Within LDA, rhombohedral InAlPSb in R3m, rhombohedral (+4.5% biaxial strain in the (0001) plane, other dimensions held) is found to have a calculated band gap of 0.0 eV.
trigonal Zn4S3O in P3m1, trigonal (+1% biaxial strain in the (0001) plane) was studied in PBE (remark: doubtful: it includes the strain energy of another functional's geometry), where its total energy per atom referenced to zero strain equals -3.772 meV atom⁻¹.
Within PBE, Cu4AlVO8 in P2/m is found to have a total magnetic moment per atom of 0.0 μ_B/atom.
Within PBEsol+D3(BJ), γ-silicon nitride (remark: doubtful: it includes the strain energy of another functional's geometry) is found to have an E_f of -1.2 eV per atom. In experiments on it, the formation enthalpy is -776 kJ/mol (powder, oxide melt drop solution calorimetry).
W3MoSe8 in Imm2 (-1.6% biaxial strain in the (010) plane) was studied in PBE+D3(BJ), where its average volume per atom equals 19 Å³/atom.
Within MACE-MPA-0 (machine-learned potential), tetragonal Pb3SnRu2O9 in P4/mmm, tetragonal is found to have an average volume per atom of 13 Å³/atom.
ZnO in P42/mnm (+2% biaxial strain in the (001) plane) was studied in PBEsol, where its average volume per atom equals 13 Å³/atom. Measurements on unstrained ZnO (P63mc) find a volume of 11.90 Å³/atom (293 K, diffraction).
trigonal Cr2WMoN4 in P3m1, trigonal (-2.4% biaxial strain in the (0001) plane) was studied in PBEsol (remark: doubtful), where its cell parameter a equals 2.707 Å, its cell length c equals 21.82 Å, its ρ equals 10.55 g/cm^3, its mean distance to the closest neighbouring atom equals 2.047 Å, its shortest Mo–X distance (X in the first shell) equals 2.138 Å and its d_max from Mo to its first coordination shell equals 2.197 Å.
tetragonal In4P2AsSb in P-42m, tetragonal was studied in SevenNet-0 (machine-learned potential), where its elastic stiffness coefficient c44 equals 17.70 GPa, its Poisson's ratio ν_H in the Hill approximation equals 0.338, its empirical Vickers hardness estimate equals 2.428 GPa, its longitudinal sound velocity v_l (polycrystalline) equals 3.611 km/s, its polycrystalline transverse sound velocity equals 1.786 km/s and its Debye temperature Θ_D from the average sound velocity equals 193.0 K.
tetragonal NiRu in P4/mmm, tetragonal was studied in PET-OMat-S (machine-learned potential), where its average volume per atom equals 12 Å³/atom.
Within rigid-ion Morse (force field), cubic Ba2TiSnO6 in Fm-3m, cubic (+1.6% biaxial strain in the (001) plane) is found to have a total energy per atom referenced to zero strain of 4.911 meV atom⁻¹ and an average in-plane stress (tensile positive) of 3.574 GPa.
Within PBE, hexagonal Mo2Ga in P6_3/mmc, hexagonal is found to have an E_f of 0.1 eV per atom.
Within PBE, rhombohedral AgAlTe2 (silver aluminum telluride) in R-3m, rhombohedral (on the lattice of AuAlTe2) is found to have a density of states within about 0.2 eV of the Fermi energy of 0.330 states/eV per atom and a Fermi-surface average of v_F of 5.376 10⁵ m/s.
Within LDA, CuZr in Pm-3m (+3% biaxial strain in the (111) plane) (remark: doubtful) is found to have a lattice strain perpendicular to the (111) planes of -2.833 %.
Within HSE06, trigonal Sn2GeTe3 in P-3m1, trigonal is found to have a calculated band gap of 0.4 eV.
Cs2BrI in P4/mmm was studied in RPBE, where its E_f equals -1.7 eV per atom.